B4 C4 Cu1 Li3 in P2/m, +1.5% uniaxial strain along [001]
functional: r²SCAN
theoretical energy band gap: 0.4 eV

cubic CdTe, +1% uniaxial strain along [111], other dimensions held
functional: PBE
remark: without LO-TO splitting
maximum zone-center phonon frequency (no LO-TO splitting): 128 cm⁻¹
experiment: unstrained CdTe (F-43m): highest zone-centre phonon = 141 cm⁻¹ (Raman scattering)

Al5 Co1 Ni2 Ru1 in Pmm2, at 8 GPa
functional: PBE
remark: doubtful
largest local magnetic moment (spin contribution): 1.090 μB

MnAl2B6 in R-3m
functional: r²SCAN
density of states N(E) averaged over approximately E_F ± 0.2 eV: 0.199 states/eV per atom
spin polarization ratio near the Fermi energy: -11.48 %
largest local magnetic moment (spin contribution): 3.324 μB

NbV in Cmmm, +2.25% shear strain between [100] and [001]
functional: LDA
density of states N(E) averaged over approximately E_F ± 0.2 eV: 1.588 states/eV per atom
⟨v_F⟩: 4.040 10⁵ m/s

Li7 Sn2 in Cmmm, +1.5% uniaxial strain along [010]
functional: LDA+SOC
density of states N(E) averaged over approximately E_F ± 0.4 eV: 0.164 states/eV per atom

Cu1 Pt7 in Fm-3m
functional: EAM (force field)
mean atomic volume: 14 Å^3/atom
experiment: volume = 14.77 Å³/atom (diffraction)

Ba1 Mn2 O6 Sr1 in P-6m2, spins alternating (0001) planes
functional: r²SCAN
mean atomic volume: 13 Å^3/atom

Hf1 O8 Ti1 W2 in Cmm2
functional: PET-OMAD-S (machine-learned potential)
mean atomic volume: 11 Å^3/atom

spinel Y₂CdS₄, at 0.5 GPa
functional: r²SCAN+D3(BJ)-ATM
static dielectric constant: 13

C1 Nb1 Si1 Ta1 in R3m
functional: MACE-MPA-0 (machine-learned potential)
K_0: 176 GPa

C1 In1 in P6₃/mmc
functional: LDA
mean atomic volume: 16 Å^3/atom

InAlGa2O6 in Cm
functional: LDA
theoretical minimum vertical band gap: 2.089 eV

Ga16 Ni7 Ti6 in Fm-3m, at 4.5 GPa
functional: PBEsol
density of states N(E) averaged over approximately E_F ± 0.4 eV: 0.427 states/eV per atom

C2 Cr3 Mn3 Zn2 in P-4m2
functional: r²SCAN+rVV10
remark: doubtful
configurational energy (P4mm ordering taken as zero): 14.07 meV per atom

B2 NiZn
functional: PBEsol
density of states N(E) averaged over approximately E_F ± 0.2 eV: 0.571 states/eV per atom
⟨v_F⟩: 4.519 10⁵ m/s
second-order elastic constant C11: 166.1 GPa
second-order elastic constant C12: 179.9 GPa
second-order elastic constant C44: 124.8 GPa

GeSe, sheet, on the lattice of SnSe
functional: PBE
remark: without LO-TO splitting
maximum zone-center phonon frequency (no LO-TO splitting): 243 cm⁻¹

MgCdSe2 in P3m1, +0.75% biaxial strain in the (11-20) plane
functional: PBE
energy relative to the unstrained structure: 0.563 meV per atom
⟨σ_∥⟩ (tension positive): 0.503 GPa

ZrO2 in P42/nmc, -1% biaxial strain in the (001) plane
functional: vdW-DF-cx
energy relative to the unstrained structure: 4.031 meV per atom
⟨σ_∥⟩ (tension positive): -5.841 GPa

Ba3ZrSn2O9 in P4/mmm, -1.2% biaxial strain in the (001) plane
functional: rigid-ion Morse (force field)
mean atomic volume: 14 Å^3/atom

Cu1 Ni3 Ta1 W1 in R3m
functional: MACE-MPA-0 (machine-learned potential)
Hill shear modulus: 106.4 GPa
aggregate Young's modulus Y (VRH): 279.4 GPa
second-order elastic constant C11: 414.4 GPa
second-order elastic constant C12: 175.8 GPa
second-order elastic constant C13: 168.4 GPa
second-order elastic constant C33: 396.9 GPa

Tl2O, sheet, +1.5% biaxial strain in its plane
functional: PBE+SOC
electron affinity χ: 3.5 eV

fluorite-type Al₂Au
functional: r²SCAN
mean atomic volume: 18 Å^3/atom
experiment: volume = 18.00 Å³/atom (diffraction)

Ge1 O4 Zr1 in Cmmm, at 3 GPa
functional: PBEsol
mean atomic volume: 11 Å^3/atom
experiment: Ge1 O4 Zr1 (I41/a) at ambient pressure: volume = 10.41 Å³/atom (diffraction)

Mg4 S1 Se1 Te2 in I4/mmm
functional: PBE
E_f: -1.0 eV atom⁻¹

wurtzite LiF in P63mc
functional: HSE06@PBE
theoretical minimum vertical band gap: 9.870 eV
experiment: LiF (Fm-3m): optical gap = 12.61 eV (at an unstated temperature)

high-temperature Na₂Ti₃Cl₈
functional: LDA
remark: doubtful: it includes the strain energy of another functional's geometry
E_f: -1.6 eV atom⁻¹

HgZnSSe in P3m1
functional: HSE06
theoretical minimum vertical band gap: 0.829 eV

ZrGeSiO6 in P2
functional: rigid-ion Morse (force field)
lowest ω_opt(Γ) (< 0 if imaginary): -38.95 cm⁻¹

Si3 V1 Y1 in P6₃/mmc
functional: PBE
unit cell dimension a: 5.982 angstrom
cell length c: 5.453 angstrom

N2 S1 Se1 Zr1 in I-4m2
functional: LDA
theoretical energy band gap: 0.0 eV

cubic perovskite CsTlCl₃ in Fm-3m, -3% uniaxial strain along [111]
functional: LDA
m_e*: 0.20 m_e